Gd₂GaAsO₇ (#74) / DFT-r2SCAN / calculated smallest direct band-gap energy Eg,dir: 3.05 eV
KAg₃Te₂ (#12) / DFT-HSE06 / calculated smallest direct band-gap energy Eg,dir: 0.99 eV
SrSn₃S₄ (#6) / DFT-HSE06 / calculated smallest direct band-gap energy Eg,dir: 1.16 eV / calculated Eg (with SOC): 1.09 eV / density ρ: 4.67 g/cm3 / E_compound − E_competing phases: 37 meV per atom
KAsO₃ (#19) / DFT-HSE06 / calculated smallest direct band-gap energy Eg,dir: 5.46 eV
Mg3V2O8 (R-3m) / DFT-HSE06 / calculated smallest direct band-gap energy Eg,dir: 5.00 eV; vs expt.: Mg3V2O8 (Cmce): optical gap = 3.85 eV (fundamental absorption boundary, optical absorption)
Mg2HgSe3 (Cc) / DFT-HSE06 / calculated smallest direct band-gap energy Eg,dir: 2.15 eV / calculated Eg (with SOC): 2.04 eV
cubic perovskite PbHfO₃ / DFT-r2SCAN / calculated smallest direct band-gap energy Eg,dir: 2.91 eV; vs expt.: PbHfO3 (perovskite, Pbam): band gap = 3.4 eV (optical measurement)
stillwellite-type PbBPO₅ / DFT-HSE06 / calculated smallest direct band-gap energy Eg,dir: 6.16 eV